First-principles data

compound & space group & system & theory & atomic volume [Å³ per atom] & expt. \\
\hline
Ga$_{5}$Al$_{3}$As$_{8}$ & R3m & R3m ordering, 25% unlike pairs & SevenNet-l3i5 (machine-learned potential) & 23.8 & - \\
SrNi3B & Imma & - & MACE-MPA-0 (machine-learned potential) & 15.2 & - \\
In$_{5}$N$_{2}$P$_{2}$Sb & R3m & - & BEEF-vdW & 24.1 & - \\
IrMo7 & Fm-3m & - & SevenNet-0 (machine-learned potential) & 15.8 & - \\
BeCd$_{6}$S$_{7}$ & R3 & - & PET-OMAD-S+D3(BJ) (machine-learned potential) & 22.1 & - \\
Zr2Ni4ZnAl & P-3m1 & - & M06-SX & 14.4 & - \\
U2Ru2Ga & P4/mbm & - & PET-OMat-S (machine-learned potential) & 18.9 & - \\
tetragonal molybdenum digermanide & - & uniaxial strain ε = +1.6% along [110] & MACE-MPA-0 (machine-learned potential) & 15.9 & unstrained MoGe2 (Pnma): volume = 15.65 Å³/atom (diffraction) \\